Simulation summary

- Li2ScYSe4 (space group P2/m, #10): r²SCAN density 4.389 g/cm³, mean distance to the nearest neighbour 2.768 Å, lattice constant a 6.839 Å, lattice constant b 3.963 Å, lattice constant c 6.865 Å, β of the conventional cell 109.5 °
- KNaTiWN4 (space group I-4, #82): PBEsol volume 16 Å³/atom
- GaAl3N3P (space group Cm, #8), (010) plane strained biaxially by +3%, remaining dimensions unchanged: PBEsol lowest optical phonon at the zone centre (negative if imaginary) 138.9 cm⁻¹
- EuRuIrGe2 (space group F222, #22): HSE06 calculated band gap 0.0 eV
- Ti2GeSi3 (space group P4/nmm): HISS density of states within about 0.4 eV of the Fermi level 0.525 states/eV per atom
- SnGe3S4 (space group Pm, #6): HSE06 calculated band gap 1.5 eV; vs expt.: Ge0.75Sn0.25S (Pnma): band gap 1.4 eV (nanostructure, diffuse reflectance)
- GaAlSb2 (space group P21/m, #11): PBEsol elastic Debye temperature 251.8 K
- Cd3HgZn2Te6 (space group Cm, #8): Stillinger-Weber (force field) volume 32 Å³/atom
- HfAlSi (space group Fdd2, #43): PET-OMAD-S (machine-learned potential) lowest optical phonon at the zone centre (negative if imaginary) 80.50 cm⁻¹
- Cu3Se2 (space group R32), on the lattice of Pd3Se2: r²SCAN mean distance to the nearest neighbour 2.533 Å, mean distance from the Cu site to its 8 nearest neighbours 2.676 Å
- MgCu2GeTe4 (space group I-42m, #121), at 4 GPa: PBEsol lowest optical phonon at the zone centre (negative if imaginary) 25.47 cm⁻¹
- CuZn2Ga (space group P4/mmm, #123): HISS (remark: without LO-TO splitting) highest zone-center phonon frequency 224 cm-1
- ZrAgGa2 (space group P4/mmm, #123), biaxially strained by +1.5% in the (001) plane: LDA density of states within about 0.2 eV of the Fermi level 0.342 states/eV per atom, mean Fermi velocity 6.442 10⁵ m/s, energy relative to the unstrained cell 4.031 meV/atom, mean in-plane stress, positive in tension 2.563 GPa
- TiWO5 (space group Amm2, #38): r²SCAN formation energy -2.6 eV/atom
- RbKO (space group P42/mmc, #131): PBEsol (remark: without LO-TO splitting) highest zone-center phonon frequency 289 cm-1
- CaMgTl2Br5Cl (space group P1, #1): r²SCAN (remark: doubtful) mean electron effective mass 0.51 m_e